First-principles data

With PET-OMat-S (machine-learned potential), we obtain for Sc3Zr3Ru3Cu2Pt (space group No. 44) a transverse speed of sound in a polycrystal of 2.368 km/s and an elastic Debye temperature of 306.1 K.

Calculations on 2H-YCuO2 (+3.6% shear strain between [11-20] and [1-100]) with r²SCAN yield a mean distance to the nearest neighbour of 1.923 Å, a shortest distance from Y to its first shell of neighbours of 2.267 Å and a longest distance from Y to its first shell of neighbours of 2.299 Å.

Calculations on Li2Ba2ZrSe5 (space group No. 12) with PET-OMat-S (machine-learned potential) yield a volume of 27 Å³/atom.

Calculations on TaRhNi4 (space group No. 216) (-1.5% biaxial strain in the (001) plane) with GGA-PBEsol (remark: without LO-TO splitting) yield a top optical phonon of 455 cm-1.

With N12, we obtain for InPS2Se2 (space group P1) (remark: doubtful) a hole mass (harmonic mean over directions) of 0.849 m_e.

Calculations on CsRbMgSe2 (space group No. 119) with LDA (remark: without LO-TO splitting) yield a top optical phonon of 209 cm-1.

With HSE12s, we obtain for ScPt2Ga4 (space group No. 166) a density of states within about 0.2 eV of the Fermi level of 0.168 states/eV per atom.

Calculations on Cd3S2Te (space group No. 186) with r2SCANh yield a calculated band gap of 0.8 eV.

Calculations on GaAl2As3 (space group No. 156) (+1% biaxial strain in the (10-10) plane) with r²SCAN yield an energy relative to the unstrained cell of 2.178 meV/atom and a mean in-plane stress, positive in tension of 1.539 GPa.

Calculations on ZrMoN2 (space group P-6) with PET-OMAD-S (machine-learned potential) yield an energy of formation of -1.2 eV/atom.

Calculations on zircon-type ScAsO4 with HSE yield a calculated smallest direct gap of 5.952 eV.

With r²SCAN, we obtain for Pd2AgZn (space group P-1) a lattice constant a of 2.876 Å, a lattice constant b of 4.749 Å, a lattice constant c of 4.814 Å, a density of 10.59 g/cm³, a mean distance to the nearest neighbour of 2.626 Å and a mean distance from Ag to its 12 nearest neighbours of 2.804 Å.

With GGA-PBEsol, we obtain for SrNb2Pt2 (space group No. 139) a lowest optical phonon at the zone centre (negative if imaginary) of 55.13 cm⁻¹.

Calculations on BaCaBiSbO6 (space group R3) with G0W0+BSE yield a binding energy of the lowest direct exciton of 0.413 eV, an energy of the lowest bright exciton of 3.455 eV and a refractive index at 589 nm with excitons of 2.340.

Calculations on ScGaWO6 (space group No. 163) (on the lattice of ScInWO6) with HSE yield a calculated band gap of 3.5 eV.

Calculations on Ta3Os2RuFe3Zn3 (space group No. 44) with PET-OMat-S (machine-learned potential) yield a shear modulus (Hill average) of 77.59 GPa, a Young's modulus (Hill average) of 206.9 GPa, a highest zone-centre vibration of the computed cell of 232.9 cm⁻¹, an energy of mixing from TaRuFeZn and TaOsFeZn in the F-43m structure of -0.851 meV/atom, a Poisson's ratio (Hill average) of 0.334 and a longitudinal speed of sound in a polycrystal of 4.790 km/s.

With r2SCAN+D3(BJ)-ATM, we obtain for In5GaAs3PSb2 (space group No. 1) (+2.4% biaxial strain in the (010) plane, other dimensions held) an energy relative to the unstrained cell of 11.90 meV/atom and a mean in-plane stress, positive in tension of 2.643 GPa.

Calculations on Na2SnMg2Te4 (space group C2/m) with HSE yield a volume of 32 Å³/atom.

Experimentally, unstrained Ga0.2In0.8Sb (alloy, F-43m) has a band gap of 0.23 eV (polycrystal, 300 K, electrical and optical). Calculations on In4GaSb5 (space group Imm2) (-1.2% biaxial strain in the (001) plane) with HSE yield a calculated band gap of 0.3 eV.

Calculations on VWS2Te2 (space group P3m1) (on the lattice of NbWS2Te2) with rVV10 yield a calculated band gap of 0.0 eV.

Experimentally, CoB (Pnma) has a volume of 7.86 Å³/atom (diffraction). Calculations on CoB (space group No. 62) with rev-vdW-DF2 yield a volume of 8 Å³/atom.

With r²SCAN, we obtain for Ac4SeS3Cl4 (space group No. 215) a static permittivity of 12.

With HSEsol, we obtain for Ag3PSe4 (space group No. 31) a calculated smallest direct gap of 1.462 eV.

In the lab, ZrN (Fm-3m) shows a volume of 11.99 Å³/atom (diffraction). With optPBE-vdW, we obtain for rock salt ZrN a volume of 12 Å³/atom.

With PBEsol+DMFT, we obtain for ordered VS0.5Te1.5 (space group No. 164) a calculated band gap of 0.0 eV.

With HISS, we obtain for Nb4Ti3Mo2 (space group P-3m1) a volume of 17 Å³/atom.

With GGA-PBEsol, we obtain for LiCdPS4 (space group No. 82) (on the lattice of LiCdPSe4) (remark: without LO-TO splitting) a top optical phonon of 516 cm-1.

Calculations on In3AlSb3As (space group No. 8) (-1.5% uniaxial strain along [100], other dimensions held) with LDA yield an energy relative to the unstrained cell of 2.028 meV/atom and a uniaxial stress, positive in tension of -1.385 GPa.

With MACE-MPA-0 (machine-learned potential), we obtain for InGaPAs (space group No. 17) an energy of formation of -0.3 eV/atom.

Calculations on Au6In (space group No. 12) with GGA-PBEsol yield a density of states within about 0.4 eV of the Fermi level of 0.293 states/eV per atom, a shear modulus (Hill average) of 22.67 GPa, a Young's modulus (Hill average) of 64.85 GPa, a highest zone-centre vibration of the computed cell of 140.9 cm⁻¹, a Poisson's ratio (Hill average) of 0.430 and a longitudinal speed of sound in a polycrystal of 3.247 km/s.

Calculations on ZnGa (space group No. 166) with LDA yield a volume of 15 Å³/atom.

With MS2, we obtain for ordered LiSe0.75S0.25 (space group No. 156) a mean electron mass of 0.37 m_e.